Simulation summary

r²SCAN, corrected for spin-orbit coupling run on NiTiSb (space group #216) finished: computed VBM–CBM gap = 0.00 eV
r²SCAN+D4 run on MnLiPO4 (space group #62) finished: unit-cell edge length a = 10.367 Å, length of lattice vector b = 6.077 Å, c = 4.702 Å; vs expt.: a = 10.456 Å (olivine, powder XRD, on the paper's own axes)
HSEsol run on Ti3GeC2 (space group P63/mmc) finished: formation energy = -1.02 eV atom⁻¹
DFT (r2SCAN) run on PbCsI2Br (space group #62) finished: volume per atom = 46.0 Å³/atom; vs expt.: PbCsI2Br (P21/m): volume 48.16 Å³/atom (295 K, diffraction)
DD-r²SCANH run on orthorhombic perovskite ScSmO3, structure from r2SCAN relaxation (remark: 4f levels left out) finished: computed minimum direct band gap = 7.13 eV; vs expt.: ScSmO3 (Pnma): optical gap 5.55 eV (from extrapolating the direct absorption edge, at an unstated temperature, by spectroscopic ellipsometry, on a film)
PBE0 run on B4C (space group #8) finished: formation energy = -0.12 eV atom⁻¹; vs expt.: B4C (rhombohedral, R-3m): formation enthalpy -72 kJ/mol (298 K)
DFT-PBEsol run on Heusler AlHfNi2 (space group #225) finished: net magnetization = 0.00 Bohr magnetons per atom
rev-vdW-DF2 run on CeRu2Si2 (space group I4/mmm) finished: isotropic shear modulus = 76.5 GPa, Young's modulus (isotropic average) = 197 GPa, polycrystalline Poisson's ratio ν = 0.285, elastic modulus C11 = 250 GPa, elastic modulus C12 = 147 GPa, elastic modulus C13 = 91.0 GPa; vs expt.: C11 214.5 GPa (tetragonal ThCr2Si2-type, 300 K, elastic constants reported in earlier work), C12 67 GPa (tetragonal ThCr2Si2-type, 300 K, elastic constants reported in earlier work), C13 80.6 GPa (tetragonal ThCr2Si2-type, 300 K, elastic constants reported in earlier work)
AM05 run on Bi4Ge3O12 (space group #220) finished: K0 = 49 GPa
revTPSS run on melonite (NiTe2) finished: unit-cell edge length a = 3.826 Å, c = 5.264 Å; vs expt.: a = 3.869, c = 5.308 Å (melonite, cadmium iodide type)
PBE+U run on W2LuKO8 (space group #15) (remark: without LO-TO splitting) finished: highest-frequency Γ mode without LO–TO splitting = 903 cm-1
SCAN run on 1T-CrTe2 (space group #164) finished: net magnetization = 0.83 Bohr magnetons per atom; vs expt.: saturation moment per atom 0.5667 μB
revTPSS run on Cu4O3 (space group I41/amd) finished: formation energy = -0.39 eV atom⁻¹
HSEsol run on VNa3B6O13 (space group #19) finished: unit-cell edge length a = 7.631 Å, length of lattice vector b = 10.154 Å, c = 12.493 Å; vs expt.: a = 7.736, b = 10.188, c = 12.57 Å (273 K, diffraction, on the paper's own axes)
HSE06+D3 run on CdCl2-type CoCl2 (remark: D3 may have made this false) finished: computed minimum direct band gap = 4.22 eV; vs expt.: optical gap 3.35 eV (single crystal, charge-transfer absorption edge)
SCAN run on ceria (CeO2) (space group Fm-3m) finished: K0 = 191 GPa; vs expt.: bulk modulus 204 GPa (fluorite, 300 K)